Calculations on Al2NP (P3m1) (+1.5% biaxial strain in the (0001) plane, other dimensions held) with HSE06+D3(BJ) yield a calculated band gap of 0.28 eV.
With RPBE, we obtain for HfNbCN (R3m, no. 160) (-1.5% [0001] uniaxial strain, lateral dimensions fixed) a calculated band gap of 0.00 eV.
Calculations on rhombohedral BaTiO3 (R3m) (-2.4% biaxial strain in the (0001) plane) with GLLB-SC yield a calculated band gap of 4.39 eV. As measured, BaTiO3 (P4mm) has a band gap of 3.3 eV (n-type).
With GGA-PBEsol, we obtain for Al4As3Sb (R3m, no. 160) (under biaxial strain of +3.6% in the (10-10) plane, other dimensions fixed) a calculated band gap of 0.18 eV.
Calculations on tetragonal Bi2Pd (-3.6% [110] uniaxial strain, lateral dimensions fixed) with DFT-LDA yield a calculated band gap of 0.00 eV. When unstrained Bi2Pd (I4/mmm) is measured, the band gap is 0 eV (a metal, no gap).
With r²SCAN+rVV10, we obtain for Ta3Si5 (P4/mmm, no. 123) (at 5 gigapascals) a calculated band gap of 0.00 eV.
Calculations on Pb2HfTiO6 (P4mm, no. 99) with HSEsol yield a calculated band gap of 3.70 eV.
With GGA-PBEsol, we obtain for BaFeSTe (Pmm2, no. 25) a calculated band gap of 0.00 eV.
Calculations on Si4C (Cm, no. 8) with GFN1-xTB (tight binding) yield a calculated band gap of 0.00 eV. When Si0.8C0.2 (alloy, amorphous) is measured, the band gap is 2.0 eV (film, plasma-deposited from SiH4 and C2H4).
With GW (G0W0 from PBE), we obtain for rock-salt PbTe (Fm-3m) (-2% uniaxial strain along [001]) a calculated band gap of 1.11 eV. Measurements on unstrained PbTe (Fm-3m) find a band gap of 0.32 eV (direct).
With r²SCAN, we obtain for TiMoN2 (P6_3/mmc, no. 194) (+2% biaxial strain parallel to (0001)) a calculated band gap of 0.00 eV.
With PBE+D3, we obtain for In2GaAlSe6 (Cm, no. 8) a calculated band gap of 0.51 eV.
Calculations on Al3P2As (Cc, no. 9) with PBE0 yield a calculated band gap of 2.90 eV.
With HSE06@PBE, we obtain for Zn2SnO4 (Pbam) (-0.5% biaxial strain in the (001) plane) a calculated band gap of 3.05 eV.
Calculations on a freestanding sheet of BiIn2SbTe6 (uniaxial ε = -1% along the shortest lattice translation) with HSEsol (remark: doubtful: the step to a band edge, which was taken from another method's bands, may not hold here) yield a calculated band gap of 0.42 eV.
With HSE06@PBE, we obtain for GaBP2 (R3m, no. 160) (-0.8% biaxial strain parallel to (0001)) a calculated band gap of 1.08 eV.